Sr-Pd-Al compound SrPd2Al5 (space group No. 71), (103) surface plane by r²SCAN → E_ads(F) from r2SCAN -2.212 eV
Sr2Hf3O8 (strontium hafnium oxide) (space group No. 12) by Slack's formula on r2SCAN+rVV10's elastic constants → Slack-model lattice thermal conductivity κL at 300 K 3.8 W/m·K
La24In7SbO48(111) (space group No. 8) by r²SCAN (remark: may be polar) → γ_surf 0.92 J/m^2
Ni-Pd compound NiPd5 (space group No. 123) by r²SCAN → maximum local moment m_max 1.11 Bohr magnetons, volume magnetization μ0M 0.36 T, spin polarization ratio at the Fermi energy (absolute value) 67 %, energy of the lowest non-ferromagnetic order relative to the ferromagnetic state 28 meV per magnetic atom
ZnGaAlO4 (zinc gallium aluminum oxide) (space group No. 63), (100) surface plane by r²SCAN → ionisation energy 6.73 eV
Ruddlesden–Popper Ba3Sn2O7 by the study of doping limits (r2SCAN, against HSE06's band edges) → CBM energy minus n-type Fermi-level pinning energy -0.64 eV, p-type doping limit above the VBM 0.94 eV
Ge4Te3Se (space group No. 160) by r2SCAN+rVV10 → net magnetization 0.00 μ_B/atom
Cu9Co3B8O24 (space group No. 1) by r2SCAN+U → shear modulus G 44 GPa, Young's modulus of elasticity 115 GPa
CsRbSe (cesium rubidium selenide) (space group No. 129) by r2SCAN+rVV10 → mean atomic volume 41.2 Å3/atom
Gd2OS2 (space group Pnma) by an estimate of Ce³⁺'s light (PBEsol ΔSCF and a learned potential's force constants) → estimated Ce³⁺ Stokes shift 0.33 eV, est. emission FWHM per band (Ce³⁺ doublet, 300 K) 227 meV
Ba8Bi5S (space group I-4) by r²SCAN → mean atomic volume 41.9 Å3/atom
HfSe2S (space group No. 11) by r2SCAN+rVV10, harmonic → lowest Γ-point optical phonon frequency (r2SCAN, negative if imaginary) -7 1/cm, highest Γ-point phonon frequency without LO-TO splitting (r2SCAN) 332 1/cm, min. cell-doubling phonon freq. (r2SCAN, imaginary as negative) -8 1/cm, maximum phonon frequency (r2SCAN) 344 1/cm
Chevrel phase LiMo6Se8 (space group R-3) by HSE → calculated band gap Eg 0.00 eV [experimental value: band gap = 0 eV (a metal, no gap)]
Zr3O2 (zirconium oxide) (space group No. 167) by r²SCAN → shear modulus G 109 GPa, Young's modulus of elasticity 275 GPa
Mo2NiP (molybdenum nickel phosphide) (space group No. 12), (110) surface plane by RPBE → adsorption energy of intact N2 (RPBE) -0.45 eV
Fe2GeO5 (space group No. 2) by r²SCAN → bulk modulus 141 GPa